Simulation summary

Formula	Symmetry	Case	Theory	Remark	Result	experimental value
layered hexagonal (held flat) AlN with Zn on 8.33% of the cation sites and Si on 8.33% of the cation sites	-	clamped to the wurtzite phase's (0001) plane at +3% biaxial strain, one quasi-random Al40Zn4Si4N48 cell	DFT-r2SCAN	not checked against measurements	unit-cell dimension a 3.198 Å; c-axis lattice constant 4.307 Å	-
NbS (niobium(II) sulfide)	P-6m2, no. 187	-	DFT-r2SCAN	-	length of lattice vector a 3.3018 Å; c lattice constant 3.3121 Å	a = 3.32, c = 3.23 Å (WC type, S-poor, in equilibrium with Nb, X-ray powder diffraction)
perovskite-structured CaTiO3 with 1 vacancy on the Ca sublattice and 1 on the O sublattice per 8 f.u.	-	most stable configuration found, fully relaxed, P1 symmetry, pseudocubic a ≤ b ≤ c	r2SCAN+rVV10	not checked against measurements; functionals give different space groups	length of lattice vector a 3.790 Å; unit-cell dimension b 3.818 Å; c lattice parameter 3.835 Å; V per formula unit 55.49 Å3; average M–X–M angle between connected octahedra 154.9 deg; maximum absolute deviation of the lattice angles α, β, γ from 90° 1.0 deg	-
strontium- and titanium-codoped wurtzite AlN, with 8.33% and 8.33% of cation sites occupied, respectively	-	fully relaxed Al40Sr4Ti4N48 supercell, one special quasi-random structure	DFT (LDA)	not checked against measurements	unit-cell dimension a 3.174 Å; c-axis lattice constant 5.020 Å	-
ScPtGe	Pnma, no. 62	short axis b, intermediate axis a, long axis c	DFT-r2SCAN	-	length of lattice vector a 6.640 Å; unit cell dimension b 4.220 Å; c lattice constant 7.435 Å	a = 6.585, b = 4.215, c = 7.414 Å (X-ray diffraction, on the paper's own axes)
La-doped wurtzite GaN with La on 16.7% of cation sites	-	(0001) layer biaxially strained by -1%, one Ga40La8N48 quasirandom cell, no configurational averaging	DFT-PBEsol	not checked against measurements	unit-cell dimension a 3.283 Å; c-axis lattice constant 5.369 Å	-
orthorhombic (oIII, Pca2_1) ZrO2 with 1.56% of its oxygen sites left vacant without charge compensation	-	(111)-oriented film, -2% biaxial strain, Zr32O63 supercell	DFT-r2SCAN	not checked against measurements	unit-cell dimension a 5.233 Å; cell length b 5.038 Å; c-axis lattice constant 5.059 Å	-
RhB (rhodium monoboride)	P63/mmc, no. 194	-	DFT-PBEsol	-	length of lattice vector a 3.356 Å; c lattice constant 4.085 Å	a = 3.309, c = 4.224 Å (hexagonal)
h-BN-like bulk Al0.75Sc0.25N (layers kept flat) with 4.17% cation-site Zn and 4.17% anion-site O substitution	-	fully relaxed Al34Sc12Zn2N46O2 supercell, one special quasi-random structure	DFT-r2SCAN	not checked against measurements	unit-cell dimension a 3.401 Å; c-axis lattice constant 4.277 Å	-
wurtzite Ga0.75Sc0.25N with Y on 12.5% of the cation sites	-	stress-free, one quasi-random Ga30Sc12Y6N48 cell	DFT-r2SCAN	not checked against measurements	unit-cell dimension a 3.368 Å; c-axis lattice constant 5.207 Å	-
wurtzite AlN doped with In (8.33% of all cation sites), with the dopants filling adjacent c-planes in sequence	-	fully relaxed Al44In4N48 supercell	DFT-HSE06	not checked against measurements	unit-cell dimension a 3.138 Å; c-axis lattice constant 5.040 Å	-
polar orthorhombic (Pca21) HfO2	-	(001) film at -3% biaxial strain	DFT-r2SCAN	not checked against measurements	unit-cell dimension a 5.089 Å; cell length b 4.879 Å; c-axis lattice constant 5.161 Å	-